half-Heusler TiCoAs [F-43m, #216], under 10 GPa pressure by DFT (PBE) (remark: without LO-TO splitting) -> highest optical phonon frequency at Γ 308 cm-1
β-Sn3N4 [P63/m] by MACE-MPA-0+D3(BJ) (machine-learned potential) (remark: without LO-TO splitting) -> highest optical phonon frequency at Γ 730 cm-1
zinc-blende GaP [F-43m] by DFT (r2SCAN) (remark: without LO-TO splitting) -> highest optical phonon frequency at Γ 368 cm-1; vs experimental value: highest zone-centre phonon 367 cm⁻¹ (zinc blende, Raman spectroscopy)
PdInAl [F-43m, #216] by SevenNet-0 (machine-learned potential) (remark: without LO-TO splitting) -> highest optical phonon frequency at Γ 184 cm-1
gray As [R-3m, #166] by r2SCAN+rVV10 (remark: without LO-TO splitting) -> highest optical phonon frequency at Γ 261 cm-1; vs experimental value: highest zone-centre phonon 257 cm⁻¹ (A1g mode, crystalline arsenic, Raman)
MnMoP<sub>2</sub> [P-3m1, #164] by PET-OMat-S (machine-learned potential) (remark: without LO-TO splitting) -> highest optical phonon frequency at Γ 443 cm-1
VNbN<sub>2</sub> [P3m1, #156] by MACE-MPA-0 (machine-learned potential) (remark: doubtful: it relaxed to a cell whose proportions differ from the given one's by over 8%; without LO-TO splitting) -> highest optical phonon frequency at Γ 489 cm-1
Ti2MoGeSi5 [Cm] by PET-OMat-S (machine-learned potential) (remark: without LO-TO splitting) -> highest optical phonon frequency at Γ 364 cm-1